formula, symmetry, case, theory, remark, result, experiment
CsLiZrF6, P312, under biaxial strain of -3% in the (0001) plane, HSE06, -, lattice constant a 5.340 Å; lattice constant c 6.671 Å; density 3.478 g/cm³; mean distance to the nearest neighbour 2.121 Å; shortest distance from Li to its first shell of neighbours 2.025 Å; longest distance from Li to its first shell of neighbours 2.025 Å, -
C14H12N2S4, P-1, -, HSE06+D3(BJ), doubtful, mean electron mass 2.16 m_e, -
C10H16N4O4, P2_1/c, pressure: 3 GPa, rVV10, -, volume 8.2 Å³/atom, "C10H16N4O4 (P21/c) at ambient pressure: volume = 9.47 Å³/atom (100 K, diffraction)"
HfTiAsP, P63mc, -, HSE06, without LO-TO splitting, top optical phonon 402 cm-1, -
MnMoP2, P6_3/mmc, -, r2SCAN, -, net moment 0.61 μB/atom, -
RhC6N6H3, P-31m, -, GLLB-SC, doubtful, mean electron mass 1.92 m_e, -
IrAl, P213, -, r2SCAN, -, density 13.00 g/cm³; mean distance to the nearest neighbour 2.493 Å; lattice constant a 4.820 Å; mean distance from the Ir site to its 7 nearest neighbours 2.584 Å, IrAl (Pm-3m): density = 13.709 g/cm³ (X-ray)
Ba2BiTaO6, R-3, pressure: 12 GPa, PBEsol, without LO-TO splitting, top optical phonon 828 cm-1, -
Ti5VC6, C2/m, -, PBEsol, -, reflectance at 589 nm 49.26 %; refractive index at 589 nm 4.241; extinction coefficient at 589 nm 2.443; refractive index at 193 nm 1.676; extinction coefficient at 193 nm 2.250, -
Rh6NiCu, C2/m, -, MACE-MPA-0 (machine-learned potential), -, lowest optical phonon at the zone centre (negative if imaginary) 103.0 cm⁻¹, -
cubic CaSiO3 perovskite, Pm-3m, -0.75% biaxial strain in the (001) plane, r2SCANh, -, theoretical band gap 5.96 eV, -
Ga5Al3TeSe7, P3m1, -, r2SCAN, -, theoretical smallest direct gap 0.971 eV, -
MnGaNO, Pca21, -, PBEsol, not the ground state, net moment 1.25 μB/atom, -
Ag2ZnSiSe2Te2, C2, -, HSE06, -, theoretical smallest direct gap 1.217 eV, -
CaAu2Al, P6_3/mmc, using the CaCu2Al cell parameters, HLE17, -, density of states within about 0.2 eV of the Fermi level 0.466 states/eV per atom, -
WMoS3Te, -, two-dimensional crystal, LDA (VWN), -, theoretical band gap 1.30 eV, -